PET-MAD-S 1.6 (machine-learned potential) run on MgVPb (space group P4/nmm), at 4 GPa finished: volume = 19 Å³/atom
GGA-PBEsol run on CuAu (space group P6/mmm) (remark: without LO-TO splitting) finished: highest zone-center phonon frequency = 252 cm-1
PET-OMAD-S+D3(BJ) (machine-learned potential) run on zinc-blende GaSb (space group F-43m) finished: volume = 27 Å³/atom
LDA run on WCu (space group P4/mmm) finished: density of states within about 0.2 eV of the Fermi level = 0.754 states/eV per atom, mean Fermi velocity = 5.415 10⁵ m/s, Drude plasma energy (mean over directions) = 7.648 eV, Drude plasma energy (in the basal plane) = 8.559 eV, Drude plasma energy (along c) = 5.384 eV, resistivity times mean free path, ρλ (mean over directions) = 5.924 10⁻¹⁶ Ω m²
GGA-PBEsol run on Mg2ZrO4 (space group Pbam) finished: bulk modulus = 141 GPa
TM run on YTaN2 (space group P63/mmc) finished: formation energy = -1.6 eV/atom
r²SCAN run on B27 TiSi, ε_biax = +1% in the (001) plane finished: lattice constant a = 6.569 Å, lattice constant b = 3.671 Å, lattice constant c = 4.963 Å, density = 4.215 g/cm³, mean distance to the nearest neighbour = 2.483 Å, shortest distance from Si to its first shell of neighbours = 2.403 Å; vs observed: TiSi (Pnma): a = 6.55, b = 3.64, c = 4.99 Å (published cell of synthetic TiSi, on the paper's own axes); unstrained TiSi (Pnma): density 4.21 g/cm³ (X-ray)
PET-OMat-S (machine-learned potential) run on L12 TiRh3 finished: formation energy = -0.6 eV/atom
SevenNet-0 (machine-learned potential) run on YSc3C2S2 (space group P3m1) finished: shear modulus (Hill average) = 71.38 GPa, Young's modulus (Hill average) = 176.9 GPa, elastic constant C11 = 193.0 GPa, elastic constant C12 = 56.84 GPa, elastic constant C13 = 69.72 GPa, elastic constant C33 = 250.5 GPa
HSE run on MgCd2Se3 (space group P63mc) finished: calculated band gap = 2.0 eV
GGA-PBEsol run on Mg2AuCu3 (space group R-3m) finished: density of states within about 0.2 eV of the Fermi level = 0.437 states/eV per atom, shear modulus (Hill average) = 42.21 GPa, Young's modulus (Hill average) = 112.2 GPa, elastic constant C11 = 167.7 GPa, elastic constant C12 = 78.30 GPa, elastic constant C13 = 76.71 GPa
GGA-PBEsol run on FrCdCl3 (space group P63/mmc) finished: mean electron effective mass = 0.36 m_e
r²SCAN run on AlN (space group P42/mnm), +3% uniaxial strain along [110], other dimensions held finished: energy relative to the unstrained cell = 10.28 meV/atom, uniaxial stress, positive in tension = 10.35 GPa
GGA-PBEsol run on Sc4MoAl3 (space group I4/mmm) finished: density of states within about 0.2 eV of the Fermi level = 0.504 states/eV per atom, shear modulus (Hill average) = 53.61 GPa, Young's modulus (Hill average) = 135.0 GPa, elastic constant C11 = 190.7 GPa, elastic constant C12 = 14.95 GPa, elastic constant C13 = 74.23 GPa
r²SCAN run on CrGeF6 (space group P-1), constrained to the CuGeF6 lattice (remark: without LO-TO splitting) finished: highest zone-center phonon frequency = 652 cm-1
optPBE-vdW run on CsRbH4As2 (space group Pm) finished: volume = 27 Å³/atom
r²SCAN+D4 run on HF (space group Cmc21), at 1 GPa finished: calculated smallest direct gap = 8.899 eV
PET-MAD-S 1.6 (machine-learned potential) run on ordered InP0.75Sb0.25 (space group Amm2), ε_biax = +1.5% in the (100) plane (remark: without LO-TO splitting) finished: highest zone-center phonon frequency = 299 cm-1
HSE run on AgInZrSe3 (space group P21/m) finished: calculated band gap = 1.0 eV
r²SCAN+D3(BJ)-ATM run on MgBe2ZnSe4 (space group P-42m) finished: mean electronic relative permittivity = 5.451, long-wavelength refractive index (mean over directions) = 2.335, birefringence (extraordinary less ordinary index) = 0.023
N12 run on MgCu2SnSe3Te (space group Cm) finished: lowest optical phonon at the zone centre (negative if imaginary) = 53.03 cm⁻¹
GGA-PBEsol run on Al2TeSe4 (space group I4/m), -3% [110] uniaxial strain, lateral dimensions fixed finished: static dielectric constant = 17
SevenNet-l3i5 (machine-learned potential) run on TlNbO4 (space group P2/c) finished: lowest optical phonon at the zone centre (negative if imaginary) = 73.94 cm⁻¹
r²SCAN run on YZrInGa (space group F-43m) finished: density = 6.723 g/cm³, mean distance to the nearest neighbour = 3.081 Å, lattice constant a = 7.116 Å, mean distance from the Zr site to its 8 nearest neighbours = 3.081 Å
TM run on Hf3ScP4 (space group P3m1) finished: density of states within about 0.2 eV of the Fermi level = 0.313 states/eV per atom
rVV10 run on Zr3Se3S2Te (space group P1) (remark: doubtful: the gap is so narrow that the bands may be inverted) finished: hole mass (harmonic mean over directions) = 0.336 m_e
r²SCAN run on Ag2BiAsO6 (space group C2) finished: highest zone-centre vibration of the computed cell = 639.5 cm⁻¹
r²SCAN+D4 run on NaCuC2 (space group P4/mmm), ε_biax = -1% in the (110) plane (remark: without LO-TO splitting) finished: highest zone-center phonon frequency = 2037 cm-1
PBEsol+DMFT run on ZrNiGeSi (space group Pmn21) finished: largest lasting moment of a d shell in the paramagnet = 0.024 μB, largest instantaneous moment of a d shell = 0.969 μB, mass enhancement of the quasiparticles = 1.057
MACE-MPA-0 (machine-learned potential) run on InGa5B2Sb8 (space group R3m) finished: bulk modulus = 52 GPa
rev-vdW-DF2 run on Lu3ScZn2In2 (space group I4mm) (remark: doubtful: it includes the strain energy of another functional's geometry) finished: formation energy = -0.4 eV/atom
LDA run on KPO3 (space group R3m) finished: mean electron effective mass = 0.62 m_e